First-principles data

tetragonal FeCoPd intermetallic (space group I4mm) by PBE -> mass per unit volume 9.435 g/cm³, mean distance to the closest neighbouring atom 2.490 Å, unit cell dimension a 2.812 Å, unit-cell edge length c 9.846 Å, mean bond length between the Pd site and its 12 nearest neighbours 2.721 Å
orthorhombic In<sub>4</sub>N<sub>3</sub>P (space group Pmm2) by r2SCAN -> mass per unit volume 6.221 g/cm³, mean distance to the closest neighbouring atom 2.222 Å, unit cell dimension a 3.690 Å, b 7.450 Å, unit-cell edge length c 5.168 Å, mean bond length between the P site and its 4 nearest neighbours 2.482 Å
monoclinic Sc<sub>2</sub>GeTiO<sub>7</sub> (space group Cm) by r2SCAN -> mass per unit volume 3.783 g/cm³, mean distance to the closest neighbouring atom 1.836 Å, unit cell dimension a 6.476 Å, b 8.810 Å, unit-cell edge length c 5.066 Å, β angle of the conventional unit cell 101.8 deg
orthorhombic PbTiO<sub>2</sub>Te (space group Pmm2) by PBEsol -> mass per unit volume 6.852 g/cm³, mean distance to the closest neighbouring atom 2.234 Å, unit cell dimension a 3.701 Å, b 5.034 Å, unit-cell edge length c 5.394 Å, mean bond length between the Te site and its 2 nearest neighbours 2.767 Å
triclinic SiSSe (space group P1) by PBEsol -> mass per unit volume 3.256 g/cm³, mean distance to the closest neighbouring atom 2.196 Å, unit cell dimension a 5.918 Å, b 6.012 Å, unit-cell edge length c 8.015 Å, mean bond length between the Si site and its 4 nearest neighbours 2.220 Å [expt.: SiSSe (phase not stated): density = 2.67 g/cm³ (orthorhombic, shock-synthesised, X-ray density)]
face-centered tetragonal indium by PBE -> mass per unit volume 6.951 g/cm³, mean distance to the closest neighbouring atom 3.345 Å, unit cell dimension a 3.345 Å, unit-cell edge length c 4.903 Å, shortest interatomic distance involving In 3.345 Å [expt.: density = 7280 kg/m³, or 7.28 g/cm³ (face-centered tetragonal, 293 K), a = 4.594 Å (A6, 293 K)]
rhombohedral copper titanium tin oxide Cu<sub>2</sub>TiSnO<sub>6</sub> (space group R3) by PBEsol -> mass per unit volume 6.069 g/cm³, mean distance to the closest neighbouring atom 1.965 Å, unit cell dimension a 5.173 Å, unit-cell edge length c 13.80 Å, mean bond length between the Cu site and its 6 nearest neighbours 2.094 Å
rock-salt LaS (space group Fm-3m) by PBE -> mass per unit volume 5.593 g/cm³, mean distance to the closest neighbouring atom 2.939 Å, unit cell dimension a 5.878 Å, mean bond length between the La site and its 6 nearest neighbours 2.939 Å [expt.: density = 5.61 g/cm³ (x-ray), a = 5.854 Å]
L12 Pt<sub>3</sub>Zn, +2% axial strain in the [001] direction by PBEsol -> mass per unit volume 18.49 g/cm³, mean distance to the closest neighbouring atom 2.719 Å, shortest center-to-vertex distance in the Pt coordination polyhedron 2.719 Å, distance from Pt to its farthest first-shell neighbor 2.757 Å, average transverse strain -0.768 %
monoclinic potassium bisulfate (space group P2<sub>1</sub>/c) by PBEsol -> mass per unit volume 2.271 g/cm³, mean distance to the closest neighbouring atom 1.515 Å, unit cell dimension a 7.493 Å, b 6.179 Å, unit-cell edge length c 10.45 Å, β angle of the conventional unit cell 124.6 deg [expt.: KHSO4 (mercallite, Pbca): density = 2.322 g/cm³]
K2ClBr (space group P4/mmm) by r2SCAN -> mass per unit volume 2.384 g/cm³, mean distance to the closest neighbouring atom 3.230 Å
rhombohedral ordered AlTe<sub>0.5</sub>Se<sub>0.5</sub> (space group R3m) by PBE+D3(BJ) -> mass per unit volume 3.946 g/cm³, mean distance to the closest neighbouring atom 2.548 Å, unit cell dimension a 3.901 Å, unit-cell edge length c 24.96 Å, mean bond length between the Al site and its 4 nearest neighbours 2.564 Å
orthorhombic In<sub>2</sub>AlP<sub>2</sub>Sb (space group Imm2) by PBEsol -> mass per unit volume 4.607 g/cm³, mean distance to the closest neighbouring atom 2.527 Å, unit cell dimension a 4.192 Å, b 4.236 Å, unit-cell edge length c 17.88 Å, mean bond length between the P site and its 4 nearest neighbours 2.530 Å
L12 ZrRh3 (space group Pm-3m) by PBEsol -> mass per unit volume 11.15 g/cm³, mean distance to the closest neighbouring atom 2.761 Å, unit cell dimension a 3.905 Å, mean bond length between the Zr site and its 12 nearest neighbours 2.761 Å [expt.: a = 3.928 Å (Cu3Au-type, zirconium-rich end of homogeneity range)]
TaMoS2Se2 (space group P3m1) by r2SCAN+D3(BJ) -> mass per unit volume 6.918 g/cm³, mean distance to the closest neighbouring atom 2.488 Å, unit cell dimension a 3.312 Å, unit-cell edge length c 25.22 Å, mean bond length between the Mo site and its 6 nearest neighbours 2.459 Å
trigonal ordered ZrSSe<sub>0.5</sub>Te<sub>0.5</sub> (space group P3m1) by PBE+D3(BJ) -> mass per unit volume 5.224 g/cm³, mean distance to the closest neighbouring atom 2.653 Å, unit cell dimension a 3.701 Å, unit-cell edge length c 12.14 Å, mean bond length between the Zr site and its 6 nearest neighbours 2.674 Å
orthorhombic HfVW intermetallic (space group Imma) by PBE -> mass per unit volume 13.22 g/cm³, mean distance to the closest neighbouring atom 2.784 Å, unit cell dimension a 5.274 Å, b 5.299 Å, unit-cell edge length c 7.430 Å, mean bond length between the Hf site and its 16 nearest neighbours 3.128 Å
cubic barium lanthanum niobium oxide Ba<sub>2</sub>LaNbO<sub>6</sub> (space group Fm-3m) by PBE -> mass per unit volume 5.973 g/cm³, mean distance to the closest neighbouring atom 2.261 Å, unit cell dimension a 8.750 Å, mean bond length between the La site and its 6 nearest neighbours 2.368 Å [expt.: a = 8.592 Å (cubic)]
cubic Au<sub>2</sub>NiAg intermetallic (space group F-43m) by PBE -> mass per unit volume 14.30 g/cm³, mean distance to the closest neighbouring atom 2.765 Å, unit cell dimension a 6.385 Å, mean bond length between the Au site and its 8 nearest neighbours 2.765 Å
orthorhombic ordered Ga<sub>0.75</sub>Al<sub>0.25</sub>P<sub>0.5</sub>As<sub>0.5</sub> (space group I2<sub>1</sub>2<sub>1</sub>2<sub>1</sub>) by PBE -> mass per unit volume 4.185 g/cm³, mean distance to the closest neighbouring atom 2.418 Å, unit cell dimension a 5.621 Å, b 5.622 Å, unit-cell edge length c 22.50 Å
La3TaO7 (space group C2221) by PBEsol -> mass per unit volume 7.199 g/cm³, mean distance to the closest neighbouring atom 2.152 Å, unit cell dimension a 7.663 Å, b 10.98 Å, unit-cell edge length c 7.779 Å, average distance from the La site to its first coordination shell 2.472 Å
rhombohedral copper bismuth selenide CuBiSe<sub>2</sub> (space group R-3m) by r2SCAN -> mass per unit volume 7.970 g/cm³, mean distance to the closest neighbouring atom 2.762 Å, unit cell dimension a 4.034 Å, unit-cell edge length c 19.09 Å, mean bond length between the Cu site and its 6 nearest neighbours 2.697 Å
wurtzite aluminum arsenide by LDA -> mass per unit volume 3.796 g/cm³, mean distance to the closest neighbouring atom 2.435 Å, unit cell dimension a 3.971 Å, unit-cell edge length c 6.529 Å, mean bond length between the Al site and its 4 nearest neighbours 2.437 Å [expt.: AlAs (cubic, F-43m): density = 3.76 g/cm³ (300 K)]
rhombohedral calcium gallium tin oxide CaGa<sub>2</sub>SnO<sub>6</sub> (space group R-3), 3 GPa by PBEsol -> mass per unit volume 5.181 g/cm³, mean distance to the closest neighbouring atom 1.983 Å, mean bond length between the Ga site and its 3 nearest neighbours 1.928 Å
monoclinic Ag<sub>6</sub>S<sub>2</sub>HCl (space group C2) by PBEsol -> mass per unit volume 6.695 g/cm³, b 6.459 Å, unit-cell edge length c 8.414 Å, β angle of the conventional unit cell 93.99 deg, average distance from the Ag site to its first coordination shell 2.363 Å
tetragonal WGeSi (space group I4mm) by PBE -> mass per unit volume 10.82 g/cm³, mean distance to the closest neighbouring atom 2.649 Å, unit cell dimension a 3.287 Å, unit-cell edge length c 8.084 Å, mean bond length between the W site and its 10 nearest neighbours 2.684 Å
B2 TiZn (space group Pm-3m) by PBEsol -> mass per unit volume 6.332 g/cm³, mean distance to the closest neighbouring atom 2.682 Å, unit cell dimension a 3.097 Å, mean bond length between the Ti site and its 8 nearest neighbours 2.682 Å [expt.: a = 3.146 Å (B2 (CsCl type))]
orthorhombic BaSrNbZrO<sub>6</sub> (space group Pmmm) by PBEsol -> mass per unit volume 6.083 g/cm³, mean distance to the closest neighbouring atom 2.198 Å, unit cell dimension a 4.100 Å, b 5.798 Å, unit-cell edge length c 5.799 Å, mean bond length between the Nb site and its 6 nearest neighbours 2.023 Å
tetragonal ordered LiCa<sub>0.5</sub>Sr<sub>0.5</sub>H<sub>3</sub> (space group P4/mmm) by PBEsol -> mass per unit volume 2.482 g/cm³, mean distance to the closest neighbouring atom 1.969 Å, unit cell dimension a 3.667 Å, unit-cell edge length c 7.344 Å, mean bond length between the Ca site and its 12 nearest neighbours 2.561 Å
InSb4AlN6 (space group P3m1) by PBEsol -> mass per unit volume 5.796 g/cm³, mean distance to the closest neighbouring atom 2.092 Å, unit cell dimension a 3.283 Å, unit-cell edge length c 21.88 Å, mean bond length between the Sb site and its 4 nearest neighbours 2.378 Å
trigonal GeSc<sub>4</sub>Te<sub>7</sub> (space group P-3m1) by rVV10 -> mass per unit volume 5.231 g/cm³, mean distance to the closest neighbouring atom 2.921 Å, unit cell dimension a 4.188 Å, unit-cell edge length c 23.94 Å, mean bond length between the Sc site and its 6 nearest neighbours 2.976 Å
tetragonal lead zirconium ruthenium oxide Pb<sub>2</sub>ZrRuO<sub>6</sub> (space group P4/mmm) by PBE -> mass per unit volume 8.504 g/cm³, mean distance to the closest neighbouring atom 2.184 Å, unit cell dimension a 4.099 Å, unit-cell edge length c 8.166 Å, mean bond length between the Ru site and its 6 nearest neighbours 2.025 Å